{"compound": "wulfenite (PbMoO4)", "space_group": "I41/a", "method": "r²SCAN, Reuss's bound at 300 K", "bulk modulus K [GPa]": 70, "expt.": "bulk modulus 70.71 GPa (298 K, adiabatic, Hill average from single-crystal elastic constants, ultrasonic pulse)"}
{"compound": "delafossite LaCuO2", "space_group": "R-3m", "method": "GGA-PBE", "remark": "the highest polar mode's", "ω_TO(Γ) [1/cm]": 586}
{"compound": "Ti3GeC2", "space_group": "P63/mmc", "method": "r²SCAN-L", "total magnetic moment per atom [μ_B/atom]": 0.00}
{"compound": "sillenite bismuth silicon oxide", "method": "HSEsol", "calculated VBM–CBM gap [eV]": 3.58, "expt.": "band gap 3.16 eV (powder, diffuse reflectance UV-vis absorption edge)"}
{"compound": "hexagonal rhenium diboride", "method": "HSE06+D3", "Debye temperature [K]": 785, "expt.": "Debye temperature 731 K (hexagonal ReB2 type, 295 K, from elastic constants, resonant ultrasound spectroscopy)"}
{"compound": "B2 RhGa", "method": "OFR2", "lattice constant a [angstrom]": 2.996, "expt.": "a = 3.01 Å (CsCl type)"}
{"compound": "C14 ScMn2", "method": "optB88-vdW", "lattice constant a [angstrom]": 4.850, "c-axis lattice parameter [angstrom]": 8.122, "expt.": "a = 5.033, c = 8.278 Å (MgZn2 type (C14))"}
{"compound": "CsCl-type thallous chloride", "method": "r²SCAN+D3", "remark": "D3 may have made this false; without LO-TO splitting", "highest optical phonon frequency at Γ [1/cm]": 55, "expt.": "zone-centre TO phonon 63 cm⁻¹ (infrared reflectivity oscillator fit)"}
{"compound": "RhPb", "space_group": "P6/mmm", "method": "GGA-PBE", "lattice constant a [angstrom]": 5.754, "c-axis lattice parameter [angstrom]": 4.522, "expt.": "a = 5.678, c = 4.428 Å (diffraction)"}
{"compound": "HoFeO3", "space_group": "Pnma", "method": "r²SCANh", "average volume per atom [Å³ per atom]": 11.0, "expt.": "volume 11.22 Å³/atom (diffraction)"}
{"compound": "alpha-bismuth(III) telluride", "method": "LAK", "elastic stiffness c33 [GPa]": 21.5, "elastic stiffness c44 [GPa]": 9.7, "elastic stiffness c66 [GPa]": 20.6, "expt.": "C33 47.7 GPa (280 K, ultrasound), C44 27.38 GPa (single crystal, 300 K), C66 23.35 GPa (single crystal, 300 K, sound velocity)"}
{"compound": "Tl2TeI6", "space_group": "P21/c", "method": "rVV10", "average volume per atom [Å³ per atom]": 41.0, "expt.": "volume 40.12 Å³/atom (diffraction)"}
{"compound": "defect chalcopyrite mercury indium selenide", "method": "GGA-PBEsol", "lattice constant a [angstrom]": 5.847, "c-axis lattice parameter [angstrom]": 11.539, "expt.": "a = 5.77 Å (tetragonal)"}
{"compound": "LiCu3TiS4", "space_group": "P-43m", "method": "BEEF-vdW", "lattice constant a [angstrom]": 5.543, "expt.": "a = 5.506 Å (single crystal, 293 K, single-crystal X-ray diffraction)"}
{"compound": "trititanic acid (Ti3O5(OH)2)", "space_group": "C2/m", "method": "r²SCAN", "lattice constant a [angstrom]": 16.366, "lattice constant b [angstrom]": 3.746, "c-axis lattice parameter [angstrom]": 9.462, "unit-cell angle β [°]": 99.33}
{"compound": "Ti3AlC2", "space_group": "P63/mmc", "method": "AM05", "effective isotropic shear modulus μ [GPa]": 135, "E (polycrystalline average) [GPa]": 321, "isotropic Poisson's ratio": 0.184, "elastic stiffness c11 [GPa]": 377, "elastic stiffness c12 [GPa]": 81.7, "elastic stiffness c13 [GPa]": 74.7, "expt.": "shear modulus 124 GPa, Young's modulus 297 GPa, Poisson's ratio 0.2"}
{"compound": "rutile MgF2", "space_group": "P42/mnm", "method": "r²SCAN0", "static dielectric constant ε_0": 5.0, "expt.": "static permittivity 5.5"}
{"compound": "n = 2 Ruddlesden–Popper Sr3Ti2O7", "method": "LDA", "lattice constant a [angstrom]": 3.847, "c-axis lattice parameter [angstrom]": 20.010, "expt.": "a = 3.9, c = 20.4 Å (Ruddlesden-Popper)"}
{"compound": "scheelite hafnium germanate", "method": "rVV10", "effective isotropic shear modulus μ [GPa]": 93.4, "E (polycrystalline average) [GPa]": 245, "isotropic Poisson's ratio": 0.310, "elastic stiffness c11 [GPa]": 396, "elastic stiffness c12 [GPa]": 163, "elastic stiffness c13 [GPa]": 131}
{"compound": "monoclinic dicopper tin trisulfide", "method": "RPBE", "lattice constant a [angstrom]": 6.795, "lattice constant b [angstrom]": 11.770, "c-axis lattice parameter [angstrom]": 6.824, "unit-cell angle β [°]": 109.70, "expt.": "a = 6.653, b = 11.537, c = 6.665 Å (single crystal, single-crystal X-ray diffraction, on the paper's own axes)"}
{"compound": "rock-salt sodium fluoride", "space_group": "Fm-3m", "system": "r²SCAN-relaxed geometry", "method": "G₀W₀@r²SCAN", "calculated VBM–CBM gap [eV]": 11.82, "expt.": "band gap 11.5 eV"}
{"compound": "calcium gallate (CaGa2O4)", "space_group": "Pna21", "method": "revPBE", "static dielectric constant ε_0": 12.4, "expt.": "CaGa2O4 (phase not stated): static permittivity 10.6 (ceramic, microwave frequency, sintered at 1275 C)"}
{"compound": "lead bromofluoride (PbBrF)", "space_group": "P4/nmm", "method": "GGA-PBEsol", "bulk modulus K [GPa]": 47}
{"compound": "langasite-type STGS", "method": "PBE+D3", "electronic part of the relative permittivity (ε_el)": 3.45}